According to WC, VNbCN (P6̄m2, no. 187) has a cell volume per atom of 11.6 Å³ per atom.
According to PBEsol, Ta₃NbC₄ (C2/m, no. 12) (+1.6% uniaxial strain along [010]) has a cell volume per atom of 11.1 Å³ per atom.
At the PBEsol level, WMo₂N₃ (P3̄m1, no. 164) (-1% uniaxial strain along [0001]) shows a cell volume per atom of 9.8 Å³ per atom.
At the GFN1-xTB (tight binding) level, rhombohedral graphite (carbon) (-1% biaxial strain in the (0001) plane) shows a cell volume per atom of 8.4 Å³ per atom. In the lab, unstrained C (R-3m) shows a volume of 8.74 Å³/atom (diffraction).
According to PET-OMAD-S (machine-learned potential), calcium plumbate (Ca₂PbO₄) (Pbam, no. 55) has a cell volume per atom of 13.7 Å³ per atom. In experiments on it, the volume is 13.73 Å³/atom (diffraction).
According to rigid-ion Morse (force field), rutile-type ZrO2 (P42/mnm) (-0.75% biaxial strain in the (001) plane) has a cell volume per atom of 12.7 Å³ per atom. When unstrained ZrO2 (P21/c) is measured, the volume is 11.72 Å³/atom (diffraction).
At the PBEsol level, PbSnSeTe (R3m, no. 160) shows a cell volume per atom of 29.7 Å³ per atom.
At the PET-MAD-S 1.6 (machine-learned potential) level, θ-TaN (P-6m2) shows a cell volume per atom of 10.7 Å³ per atom. As measured, it has a volume of 10.78 Å³/atom (diffraction).
At the r²SCAN level, InAg3O2 (Cmme) shows a cell volume per atom of 18.5 Å³ per atom.
According to r²SCAN+D3(BJ), γ-InSe (R3m) (at 1.5 GPa) has a cell volume per atom of 28.1 Å³ per atom.
According to SevenNet-l3i5+D3(BJ) (machine-learned potential), NaMn₂InTe₄ (I4̄2m, no. 121) (+3% uniaxial strain along [110]) has a cell volume per atom of 33.5 Å³ per atom.
According to PBEsol, YGe₂NbO₈ (I4̄, no. 82) (-2% uniaxial strain along [100]) has a cell volume per atom of 10.5 Å³ per atom.